Calculated properties

## AuScSTe (R3m)
PBE+D3(BJ) results
remark: doubtful
lattice constant c: 19.89 Å

## Fe₃Li₃O₈Ti (R3̄m, No. 166)
PBE+U results
highest spin magnetic moment among all atomic sites: 4.280 μB

## HgMgPb₃Te₅ (R3m, No. 160), pressurized to 2 GPa
MACE-MPA-0 (machine-learned potential) results
mean atomic volume: 30.9 Å^3/atom

## MoNiZr₄ (F4̄3m, No. 216)
PBE results
a: 12.41 Å

## rock-salt HfN (Fm-3m)
PBEsol results
C44: 122.4 GPa
Hill-averaged Poisson ratio: 0.257
polycrystalline longitudinal sound velocity: 6.062 km/s
transverse acoustic velocity vT in polycrystalline form: 3.465 km/s
θD from elastic constants: 509.8 K
experiment: C44 = 150 GPa (rock salt), Poisson's ratio = 0.28 (sound velocity), Debye temperature = 291 K (NaCl type, 298 K, diffraction, X-ray Debye-Waller factors)

## O₄RuTi (P4̄2₁m, No. 113), (100) biaxial strain, ε = -1%
r²SCAN results
calculated energy gap: 0.00 eV

## HfMoO5 (Pmn21)
LDA results
remark: doubtful
mh* (harmonic average over directions): 5.021 m_e

## AlLa₂O₆Ru (I4/m, No. 87)
PBE results
mean atomic volume: 11.9 Å^3/atom

## CHf₂N₂Ti (I4mm, No. 107), (001) biaxial strain, ε = +0.5%
MACE-MPA-0 (machine-learned potential) results
mean atomic volume: 11.3 Å^3/atom

## PtRhCu2 (C2/m)
PBEsol results
electronic density of states near the Fermi level (within about 0.2 eV): 0.968 states/eV per atom
⟨vF⟩: 3.793 10⁵ m/s
isotropically averaged Drude plasma energy: 6.292 eV
directionally averaged resistivity–mean free path product: 6.315 10⁻¹⁶ Ω m²

## GaInS₂ (P3̄m1, No. 164), (0001) biaxial strain, ε = -1.5%
PBE+D3(BJ) results
remark: without LO-TO splitting
maximum zone-center phonon frequency (no LO-TO splitting): 333 1/cm

## HZO (HfZrO₄) (P2₁/c, No. 14)
PBEsol results
total energy with respect to the I41/a structure: 29.68 meV per atom